- elpasolite Rb2NaAlF6 (Fm-3m): r²SCAN magnetization M 0.00 μB per atom
- Tl2HgSnSe4 (I-42m): an optimally tuned hybrid with spin-orbit coupling theoretical E_gap 1.03 eV [experimental value: band gap 1.26 eV]
- PbI2 (Fd-3m): HSE06 theoretical E_gap 3.37 eV [experimental value: PbI2 (P-3m1): band gap 2.5 eV (earlier measurements by other methods)]
- Cu2ZnZr (Fm-3m, cubic): r²SCAN theoretical E_gap 0.00 eV
- AsNaO6Te (P312, trigonal): HSE06 theoretical E_gap 4.77 eV
- CuPt-ordered In0.5Ga0.5P (R3m, rhombohedral): r²SCAN formation energy -0.41 eV/atom
- AuCl2Li (R-3m, rhombohedral), gap: HSE06, wavelength: 589, thickness: 500: PBE with spin-orbit coupling, by independent particles and with the shift to HSE06's gap, at 589 nm SOC-included sub-direct-gap refractive index at 589 nm 2.10, birefringence Δn at 589 nm for a photon energy below the direct gap with spin-orbit coupling included 0.168
- Mo3Zn (Pm-3n, cubic): r²SCAN magnetization M 0.00 μB per atom
- ordered GaSb0.5As0.5 (I-42d, tetragonal): an optimally tuned hybrid (PBE-based, with a spin-orbit correction) theoretical Eg^dir − Eg (optimally tuned hybrid) 0.00 eV
- hexagonal C40 Si2Ti: r²SCAN magnetization M 0.00 μB per atom
- CMnO3 (R32, rhombohedral): r²SCAN+U mass per unit volume 3.61 g/cm³ [experimental value: CMnO3 (rhodochrosite, R-3c): density 3.7 g/cm³ (at STP)]
- Na2O3Si (Cmc21, orthorhombic): HSE06 theoretical smallest direct gap 6.06 eV
- La5NPbTl2 (I4/mcm, tetragonal): PBE cell volume per atom 31.5 A^3/atom
- LiMn2S4Zn (Pc, monoclinic), transition: Curie: r²SCAN linear response, Monte Carlo Curie temperature from linear response 120 K
- GdNi2 (Fd-3m, cubic): PBE max. atomic moment 6.95 Bohr magnetons, saturation magnetic polarisation Js 0.00 T, spin polarization ratio at the Fermi energy (absolute value) 0.0 %, min(E_non-FM) − EFM -3 meV per magnetic atom [experimental value: saturation magnetisation 1.696 T (MgCu2 type, 0 K)]
- SrB (Cmcm): r²SCAN mass per unit volume 3.41 g/cm³, energy above the lowest-energy combination of other phases 207 meV/atom, E_coh 4.08 eV/atom, N(EF) 0.47 per eV per atom
- BaNaSb (P-62m, hexagonal): BEEF-vdW theoretical smallest direct gap 0.93 eV
- O2Si (R32, rhombohedral): r²SCAN0 theoretical E_gap 8.65 eV [experimental value: O2Si (phase not stated): band gap 9.0 eV (indirect)]
- BaO4SrZr (Pbcm, orthorhombic): r²SCAN theoretical smallest direct gap 3.88 eV
- Mg2MnH7 (P-421m): r²SCAN mass per unit volume 2.52 g/cm³, energy above the lowest-energy combination of other phases -2 meV/atom, E_coh 2.51 eV/atom
- Cl4CrRb2 (I4/mmm, tetragonal): r²SCAN+U+rVV10 (remark: the magnetic order is undecided) max. atomic moment 3.52 Bohr magnetons, saturation magnetic polarisation Js 0.24 T, spin polarization ratio at the Fermi energy (absolute value) 100 %, min(E_non-FM) − EFM 0.0 meV per magnetic atom [experimental value: ordered moment 3.8 μB (K2NiF4 type, for Cr, 4.3 K, neutron scattering); Cl4CrRb2 (phase not stated): saturation magnetisation 0.227 T]
- Tl2O (P42/nmc): r²SCAN+rVV10 cell volume per atom 24.8 A^3/atom [experimental value: Tl2O (R-3m): volume 22.51 Å³/atom (diffraction)]
- CdLa2Sb4 (P-4m2, tetragonal): r²SCAN shear modulus 28 GPa, Young's modulus (Y) 73 GPa
- Ga2Ir2K (I4/mmm, tetragonal): r²SCAN cell volume per atom 19.1 A^3/atom
- rhombohedral perovskite AlBiO3: HSE06 theoretical smallest direct gap 4.10 eV
- O4RhV (I41md, tetragonal): r²SCAN+rVV10 mass per unit volume 6.00 g/cm³, energy above the lowest-energy combination of other phases 18 meV/atom, E_coh 5.58 eV/atom
- CsTa(BO3)2 (R-3m): r²SCAN formation energy -2.77 eV/atom
- La2(CN2)3 (R-3c): r²SCAN+rVV10 magnetization M 0.00 μB per atom
- MgCu2-type Al2Eu: r²SCAN magnetization M 0.00 μB per atom
- AgBr6Cs2Gd (Fm-3m, cubic): r²SCAN (remark: the magnetic order is undecided) max. atomic moment 6.97 Bohr magnetons, saturation magnetic polarisation Js 0.23 T, min(E_non-FM) − EFM 0.0 meV per magnetic atom
- Cu2F10Mn3 (P-1, triclinic): r²SCAN+U formation energy -2.49 eV/atom
- FeCr2Te4 (C2/m): PBE mass per unit volume 6.98 g/cm³, energy above the lowest-energy combination of other phases 71 meV/atom, E_coh 3.37 eV/atom, N(EF) 0.61 per eV per atom